[GGA-PBEsol] K5LiSe3 [P-62m] (remark: doubtful): hole mass (harmonic mean over directions) = 2.434 m_e
[PET-OMat-S (machine-learned potential)] Li₄TaRh₃O₈ [R-3m]: lowest optical phonon at the zone centre (negative if imaginary) = -157.8 cm⁻¹
[SevenNet-0 (machine-learned potential)] VPd3Ni2SiGe2 [Pm], +1.2% biaxial strain in the (001) plane: energy relative to the unstrained cell = 1.782 meV/atom, mean in-plane stress, positive in tension = 1.688 GPa
[GGA-PBEsol] Cs₄TiSe₄ [P-43m]: mean electron effective mass = 1.63 m_e
[MACE-MPA-0 (machine-learned potential)] NbTa₂O₆ [P-3m1] (remark: doubtful: it relaxed to a cell whose proportions differ from the given one's by over 8%): lowest optical phonon at the zone centre (negative if imaginary) = 62.22 cm⁻¹
[DFT-LDA] Co5N8 [F-43m], on the lattice of Co5O8: density of states within about 0.4 eV of the Fermi level = 0.650 states/eV per atom, spin polarisation near the Fermi level = 0.42 %, largest spin moment on one atom = 0.071 μB
[PET-OMat-S (machine-learned potential)] PbSiGe₂ [P-4m2]: bulk modulus = 48 GPa
[GGA-PBE] MoCo2 [Fd-3m], on the lattice of TaCo2 (remark: doubtful): net magnetic moment = 0.98 μB/atom
[GGA-PBEsol] alpha-cristobalite SiO₂ [P4₁2₁2], uniaxially strained by +1% along [110]: theoretical band gap = 5.53 eV; vs measured: unstrained SiO2 (phase not stated): band gap 8.6 eV
[GGA-PBEsol] Ca₂LaNbO₆ [Pmm2]: volume = 17.0 Å³/atom
[PET-OMat-S (machine-learned potential)] Y₂Re₄SnGeC₂ [Amm2] (remark: without LO-TO splitting): highest zone-center phonon frequency = 882 cm-1
[WC] NaLuTi₂O₆ [Amm2], at 7.5 GPa (remark: doubtful: the k-points may have missed a band edge, or a crossing of bands): mean electron effective mass = 1.02 m_e
[PBE+D3(BJ)] NbReS2Se2 [P3m1]: volume = 18.9 Å³/atom
[rVV10] InSbS3 [C2/m]: theoretical band gap = 0.95 eV
[r²SCAN+rVV10] HfTiMo2Si8 [Pm]: density of states within about 0.4 eV of the Fermi level = 0.370 states/eV per atom
[DFT-LDA] NbNiSi [F-43m], at 1.5 GPa (remark: without LO-TO splitting): highest zone-center phonon frequency = 319 cm-1
[r²SCAN] GeSe₂, ultrathin sheet, ε_biax = +3.2% in plane: theoretical smallest direct gap = 0.729 eV
[DFT-LDA] PbHgSe₂, ultrathin sheet: theoretical smallest direct gap = 0.383 eV
[WC] TiO₂ [P3₁21], +1% [0001] uniaxial strain, lateral dimensions fixed: mean electron effective mass = 1.14 m_e; vs measured: unstrained TiO2 (anatase, I41/amd): electron mass 1 m_e (smallest effective mass, slightly oxygen-deficient)
[GW (G0W0 from PBE)] ordered In₀.₅Ga₀.₅N [P3m1]: theoretical band gap = 0.92 eV; vs measured: In0.5Ga0.5N (alloy, wurtzite, P63mc): band gap 1.75 eV (film, 295 K, optical absorption)
[PET-MAD-S 1.6+D3(BJ) (machine-learned potential)] ordered Ge₁.₅Si₁.₅N₄ [P-6], uniaxially strained by -1% along [11-20]: volume = 11.2 Å³/atom
[PBE+U] KMn₁₁O₁₇ [R3m]: lattice constant a = 6.057 Å, lattice constant c = 36.89 Å
[GGA-PBEsol] Mo₃Ni [Pm-3m]: density of states within about 0.2 eV of the Fermi level = 0.806 states/eV per atom, mean Fermi velocity = 5.407 10⁵ m/s, shear modulus (Hill average) = 86.12 GPa, Young's modulus (Hill average) = 232.9 GPa, elastic constant C11 = 313.4 GPa, elastic constant C12 = 237.5 GPa
[GGA-PBEsol] Zr₃Si₃N₈ [Pm] (remark: doubtful): hole mass (harmonic mean over directions) = 1.462 m_e
[PET-OMAD-S (machine-learned potential)] MgBi [P-6m2], (0001) in-plane biaxial strain of +2%, no out-of-plane cell relaxation (remark: without LO-TO splitting): highest zone-center phonon frequency = 191 cm-1
[MACE-MPA-0 (machine-learned potential)] In4PAs2Sb [Pmm2]: lowest optical phonon at the zone centre (negative if imaginary) = 43.65 cm⁻¹
[DFT-LDA] antifluorite Mg₂C, uniaxially strained by -1.2% along [001] (remark: doubtful): hole mass (harmonic mean over directions) = 0.458 m_e
[revTPSS] NiAs-type AlAs [P63/mmc]: theoretical band gap = 0.00 eV; vs measured: AlAs (F-43m): band gap 2.16 eV (approximate)
[r²SCAN] Hf₃Ni₂Si₃ [Cmcm], (001) in-plane biaxial strain of +1.5%, no out-of-plane cell relaxation: theoretical band gap = 0.00 eV
[GGA-PBE] B₃Al₃PSb₅ [P3m1]: density of states within about 0.4 eV of the Fermi level = 0.096 states/eV per atom
[GW (G0W0 from PBEsol)] Mg₂ZnO₃ [P-3m1], (0001) in-plane biaxial strain of +3%, no out-of-plane cell relaxation: theoretical smallest direct gap = 4.786 eV
[PBE+D3(BJ)] Mo₂W₂Se₇Te [P3m1]: mean electron effective mass = 0.60 m_e